Computed values

Within MACE-MPA-0 (machine-learned potential), Sc5CoSb3 [P63/mcm] is found to have a lowest optical phonon at the zone centre (negative if imaginary) of 28.20 cm⁻¹.
Within PET-OMat-S (machine-learned potential), trigonal Ga3PAs2 [P3m1, trigonal] is found to have a bulk modulus of 64 GPa.
orthorhombic Tb2Co3Ga9 [Cmcm, orthorhombic] was studied in DFT-PBE, where its volume equals 15.9 Å³ per atom.
Within DFT-PBE, tetragonal PbTiO3 [P4mm] (-1% biaxial strain in the (001) plane) (remark: doubtful) is found to have a mean electron mass of 0.81 electron masses.
Within PBE+U, orthorhombic LiCuCoO2 [Pnma, orthorhombic] is found to have a volume of 10.5 Å³ per atom.
monoclinic CdSn5S6 [Pm, monoclinic] (+1.5% (010) biaxial strain, out-of-plane dimension fixed) was studied in DFT (LDA), where its mean electron mass equals 0.32 electron masses.
Within DFT (LDA), rhombohedral Hf2AuAl3 [R-3m, rhombohedral] (biaxial ε∥ = -1.2%, (11-20) plane) is found to have a lattice constant a of 5.205 Å, a lattice constant c of 12.43 Å, a density of 10.74 g/cm³, a mean distance to the nearest neighbour of 2.712 Å, a shortest distance from Hf to its first shell of neighbours of 3.012 Å and a longest distance from Hf to its first shell of neighbours of 3.225 Å.
tetragonal KLaNb2O6 [P4/mmm, tetragonal] ([001]–[100] shear strain: +5.4%) was studied in PET-MAD-S 1.6 (machine-learned potential), where its energy relative to the unstrained cell equals 8.080 meV/atom and its shear stress equals 3.607 GPa.
Within HSE06@PBE, a two-dimensional crystal of HfSSe is found to have a calculated band gap of 1.52 eV.
cubic perovskite strontium hafnate (P = 12 GPa) was studied in SevenNet-l3i5 (machine-learned potential), where its longitudinal speed of sound in a polycrystal equals 6.785 km/s, its transverse speed of sound in a polycrystal equals 3.744 km/s and its elastic Debye temperature equals 523.9 K. As measured, SrHfO3 (orthorhombic perovskite, Pnma) at ambient pressure has a longitudinal speed of sound of 6118 m/s (ceramic, 298 K, 91% dense, ultrasonic pulse-echo), a transverse speed of sound of 3531 m/s (ceramic, 298 K, 91% dense, ultrasonic pulse-echo) and a Debye temperature of 490 K (ceramic, from elastic constants, 91% dense, ultrasonic pulse-echo).
Within PET-MAD-S 1.6 (machine-learned potential), monoclinic YSc2GaN4 [C2/m, monoclinic] (remark: without LO-TO splitting) is found to have a top optical phonon of 642 cm⁻¹.
Within DFT-PBEsol, rhombohedral nickel oxide [R-3m, rhombohedral] is found to have a volume of 8.7 Å³ per atom. In the lab, NiO (Fm-3m) shows a volume of 9.11 Å³/atom (diffraction).
monoclinic Mg2TiFe3O8 [C2/c, monoclinic] was studied in PBE+U, where its largest spin moment on one atom equals 4.310 μB.
Ca2MgPbGe2 [P-4m2] (P-4m2 order with 100% unlike pairs) was studied in r2SCAN+SOC, where its density of states within about 0.4 eV of the Fermi level equals 0.381 states/eV per atom.
Within DFT-PBEsol, trigonal ordered Sc0.5In0.5N [P3m1, trigonal] (biaxial ε∥ = +1.5%, (0001) plane) is found to have a strain normal to the (0001) plane of -2.260 %.
Within PBE+D3(BJ), hexagonal WReSe4 [P-6m2, hexagonal] (P = 2 GPa) is found to have a density of states within about 0.2 eV of the Fermi level of 0.527 states/eV per atom and a largest spin moment on one atom of 0.000 μB.
Within DFT-PBEsol, tetragonal Na4Ag4SeSTe2 [I4mm, tetragonal] (biaxial ε∥ = +3.6%, (001) plane) is found to have a volume of 23.4 Å³ per atom.
Within DFT (LDA), SnSe2 [Fd-3m] is found to have a volume of 25.5 Å³ per atom. Experimentally, SnSe2 (P-3m1) has a volume of 25.74 Å³/atom (diffraction).
tetragonal CoGa3 [P42/mnm, tetragonal] (ε_[100] = +2%, uniaxial) was studied in DFT-r2SCAN, where its density of states within about 0.4 eV of the Fermi level equals 0.364 states/eV per atom.
tetragonal ordered Hf0.5Zr0.5O2 [P-4m2, tetragonal] (biaxial ε∥ = -1.2%, (001) plane) was studied in GW (G₀W₀@PBE), where its calculated smallest direct gap equals 6.016 eV.
Within DFT-PBEsol, cubic ordered Sn0.5Ge0.5 [F-43m, cubic] (remark: doubtful) is found to have a density of states within about 0.2 eV of the Fermi level of 0.049 states/eV per atom.
Within DFT-PBE, cubic gold dioxide [Fd-3m, cubic] (remark: doubtful) is found to have a density of states within about 0.4 eV of the Fermi level of 0.888 states/eV per atom.
A sheet of LaOCl was studied in DFT-PBE, where its electron affinity equals 2.59 eV.
Within PW91, tetragonal BaTiO3 [P4mm] (-0.5% biaxial strain in the (001) plane) is found to have a volume of 13.2 Å³ per atom. As measured, unstrained BaTiO3 (P4mm) has a volume of 12.85 Å³/atom (diffraction).
Within DFT-PBEsol, monoclinic aluminum sulfide [Cc, monoclinic] is found to have a volume of 21.2 Å³ per atom.
Pt2Ge [Pnma] (on the lattice of Co2Ge) was studied in PW91, where its density of states within about 0.4 eV of the Fermi level equals 0.316 states/eV per atom.
Within DFT-PBEsol, tetragonal AgLiCuS2 [I-4m2, tetragonal] is found to have a density of states within about 0.2 eV of the Fermi level of 0.551 states/eV per atom.
Within DFT-PBEsol, CdHfSi2O7 [C2] (-2.4% biaxial strain in the (100) plane) is found to have a calculated smallest direct gap of 3.866 eV.
MnRh2Ge [Fm-3m] (on the lattice of MnCo2Ge) was studied in DFT-PBEsol, where its net moment equals 1.08 μB per atom. When unstrained MnRh2Ge (L2_1, Fm-3m) is measured, the saturation moment per atom is 1.07 μB.
Within HSE06@PBE, LiNbO3 [C2/m] is found to have a calculated band gap of 5.61 eV. In the lab, LiNbO3 (R3c) shows a band gap of 3.97 eV (optical absorption edge).
Within DFT-PBEsol, tetragonal niobium arsenide [I41md, tetragonal] (biaxial ε∥ = -1%, (001) plane) is found to have an energy relative to the unstrained cell of 3.523 meV/atom and a mean in-plane stress, positive in tension of -3.237 GPa.
TiMo [Cmmm] (+1% uniaxial strain along [010], other dimensions held) was studied in EAM (force field) (remark: doubtful: it relaxed to a cell whose proportions differ from the given one's by over 8%; without LO-TO splitting), where its top optical phonon equals 290 cm⁻¹.